Simulation summary

PtPd3 in Cmmm by DFT-PBEsol -> length of lattice vector a 5.491 angstrom, b-axis lattice constant 7.775 angstrom, lattice parameter c 2.743 angstrom, D_calc 14.59 g/cm^3, mean NN distance 2.743 angstrom
Mn2Hf3Si4 in C2/m, #12, ε_biax = +0.75% in the (001) plane by DFT-r2SCAN -> length of lattice vector a 9.714 angstrom, b-axis lattice constant 4.012 angstrom, lattice parameter c 7.487 angstrom, D_calc 9.168 g/cm^3, mean NN distance 2.418 angstrom, shortest Mn nearest-neighbour distance 2.255 angstrom
L12 MnPt3, ↑↑ spin arrangement by DFT-PBEsol -> length of lattice vector a 3.872 angstrom, D_calc 18.32 g/cm^3, mean NN distance 2.738 angstrom [lab value: MnPt3 (Pm-3m): a = 3.897 Å (diffraction)]
C5H8NO3PS in P2_1/c, #14, at 1.5 GPa by r²SCAN+D3(BJ) -> length of lattice vector a 7.530 angstrom, D_calc 1.811 g/cm^3, mean NN distance 1.157 angstrom, shortest O nearest-neighbour distance 1.007 angstrom, maximum first-shell bond length around oxygen 1.609 angstrom, relative volume change -6.691 %
NbPt3 in Pmmn, -1% biaxial strain in the (100) plane by DFT-r2SCAN -> length of lattice vector a 4.631 angstrom, b-axis lattice constant 5.516 angstrom, lattice parameter c 4.850 angstrom, D_calc 18.18 g/cm^3, mean NN distance 2.757 angstrom, shortest Pt nearest-neighbour distance 2.756 angstrom [lab value: NbPt3 (Pmmn): a = 4.564, b = 5.534 Å (cell quoted from ICSD 645212, on the paper's own axes)]
Lu2SnO in P4/nmm, #129 by DFT-r2SCAN -> length of lattice vector a 4.398 angstrom, lattice parameter c 8.542 angstrom, D_calc 9.742 g/cm^3, mean NN distance 2.470 angstrom, shortest O nearest-neighbour distance 2.239 angstrom, maximum first-shell bond length around oxygen 2.281 angstrom
CaPbSn2O6 in Pmm2, #25 by DFT-r2SCAN -> length of lattice vector a 4.044 angstrom, b-axis lattice constant 8.112 angstrom, lattice parameter c 4.115 angstrom, D_calc 7.143 g/cm^3, mean NN distance 2.122 angstrom, shortest O nearest-neighbour distance 2.005 angstrom
Zr8OsRu in P-1, #2, -0.8% axial strain in the [001] direction by DFT-r2SCAN -> length of lattice vector a 5.848 angstrom, b-axis lattice constant 5.848 angstrom, lattice parameter c 6.569 angstrom, D_calc 8.192 g/cm^3, mean NN distance 2.821 angstrom, shortest Os nearest-neighbour distance 2.818 angstrom
Ir3Ge4 in R-3m, #166 by DFT-r2SCAN -> length of lattice vector a 3.856 angstrom, lattice parameter c 27.22 angstrom, D_calc 12.32 g/cm^3, mean NN distance 2.482 angstrom
Cd5HgS3Te3 in Cm, #8, ε_biax = +0.8% in the (001) plane by DFT-HSE06 -> length of lattice vector a 16.43 angstrom, b-axis lattice constant 4.449 angstrom, lattice parameter c 10.38 angstrom, D_calc 5.646 g/cm^3, mean NN distance 2.636 angstrom, shortest Hg nearest-neighbour distance 2.629 angstrom
Mg2TiO4 in Imma, #74, at 16 GPa by DFT-HSE06 -> length of lattice vector a 5.714 angstrom, b-axis lattice constant 11.74 angstrom, lattice parameter c 8.159 angstrom, D_calc 3.894 g/cm^3, mean NN distance 1.861 angstrom, shortest Mg nearest-neighbour distance 1.990 angstrom [lab value: Mg2TiO4 (Fd-3m) at ambient pressure: density = 3.52 g/cm³ (single crystal, synthetic octahedral crystals, specific gravity)]
La4Pt3Au in Pmm2, #25 by DFT-PBEsol -> length of lattice vector a 3.950 angstrom, b-axis lattice constant 4.568 angstrom, lattice parameter c 11.02 angstrom, D_calc 11.17 g/cm^3, mean NN distance 2.990 angstrom
Sr2ZnSb2 in Cmc21 by DFT-PBEsol -> length of lattice vector a 4.629 angstrom, b-axis lattice constant 17.28 angstrom, lattice parameter c 7.790 angstrom, D_calc 5.160 g/cm^3, mean NN distance 2.960 angstrom
YMnNi4 in F-43m, #216 by DFT-r2SCAN -> length of lattice vector a 6.890 angstrom, D_calc 7.687 g/cm^3, mean NN distance 2.560 angstrom [lab value: a = 6.972 Å (polycrystal, Debye-Scherrer X-ray diffraction)]
Zr5Ge3 in P63/mcm, at 6 GPa by DFT-r2SCAN -> length of lattice vector a 7.973 angstrom, lattice parameter c 5.525 angstrom, D_calc 7.359 g/cm^3, mean NN distance 2.734 angstrom, shortest Zr nearest-neighbour distance 2.724 angstrom, maximum first-shell bond length around zirconium 3.488 angstrom [lab value: Zr5Ge3 (Mn5Si3 type, P63/mcm) at ambient pressure: density = 7.29 g/cm³ (x-ray density); Zr5Ge3 (P63/mcm) at ambient pressure: a = 7.99 Å]
Ti3Co2Al3 in P-62m by DFT-r2SCAN -> length of lattice vector a 6.743 angstrom, lattice parameter c 2.940 angstrom, D_calc 4.912 g/cm^3, mean NN distance 2.553 angstrom
SrNbO3 in P6_3mc, #186, at 15 GPa by DFT-r2SCAN -> length of lattice vector a 5.484 angstrom, lattice parameter c 4.857 angstrom, D_calc 6.001 g/cm^3, mean NN distance 2.144 angstrom, mean bond length between the Nb site and its 6 nearest neighbours 2.030 angstrom
SrCu2Se4 in I4_1/a, #88, ε_biax = +3.6% in the (001) plane by DFT-r2SCAN -> length of lattice vector a 8.006 angstrom, lattice parameter c 11.08 angstrom, D_calc 4.962 g/cm^3, mean NN distance 2.476 angstrom, shortest Se nearest-neighbour distance 2.356 angstrom, maximum first-shell bond length around selenium 2.451 angstrom
MgPb3SnS5 in R3m, #160 by DFT-r2SCAN -> length of lattice vector a 4.078 angstrom, lattice parameter c 50.81 angstrom, D_calc 6.297 g/cm^3, mean NN distance 2.866 angstrom
Ga4AlAs3Sb2 in Imm2, #44, ε_biax = +1.5% in the (100) plane by DFT-HSE06 -> length of lattice vector a 4.117 angstrom, b-axis lattice constant 4.215 angstrom, lattice parameter c 29.65 angstrom, D_calc 4.997 g/cm^3, mean NN distance 2.538 angstrom, shortest Sb nearest-neighbour distance 2.622 angstrom
UPd2Si2 in I4/mmm, #139, ε_biax = +1.2% in the (001) plane by DFT-PBEsol -> length of lattice vector a 4.048 angstrom, lattice parameter c 10.12 angstrom, D_calc 10.16 g/cm^3, mean NN distance 2.514 angstrom, shortest Si nearest-neighbour distance 2.292 angstrom, maximum first-shell bond length around silicon 2.452 angstrom [lab value: unstrained UPd2Si2 (I4/mmm): a = 4.097 Å]
Cu3Al5 in C2/m, #12 by DFT-r2SCAN -> length of lattice vector a 11.34 angstrom, b-axis lattice constant 2.769 angstrom, lattice parameter c 8.762 angstrom, D_calc 4.847 g/cm^3, mean NN distance 2.570 angstrom, angle β between the conventional lattice vectors a and c 125.8 deg
CClF3 in Cmc21, at 6 GPa by HSE06+D3 -> length of lattice vector a 6.455 angstrom, b-axis lattice constant 8.864 angstrom, lattice parameter c 4.313 angstrom, D_calc 2.811 g/cm^3, mean NN distance 1.407 angstrom
Na2ScInCl6 in R3, #146, R3 site ordering, fraction of unlike pairs = 100% by DFT-PBEsol -> length of lattice vector a 6.956 angstrom, lattice parameter c 18.99 angstrom, D_calc 2.619 g/cm^3, mean NN distance 2.591 angstrom